Calculations on S2Sn [I-42d] with PBE+D3 yield a formation energy of -0.42 eV per atom. As measured, S2Sn (hexagonal, P-3m1) has a formation enthalpy of -153.6 kJ/mol (298.15 K). With SevenNet-0 (machine-learned potential), we obtain for cubic NaO3Ta [Pm-3m] (biaxially strained by +3% in the (001) plane) a mean atomic volume of 13.3 Å³/atom. Measurements on unstrained NaO3Ta (Pm-3m) find a volume of 12.15 Å³/atom (diffraction). With PBE+D4, we obtain for ordered K2LiAs0.5P0.5 [Amm2] (biaxially strained by -1.5% in the (001) plane) a calculated band-gap energy of 0.83 eV. With PET-MAD-S 1.6 (machine-learned potential), we obtain for AsSbSeTe2 [Imm2] a formation energy of 0.05 eV per atom.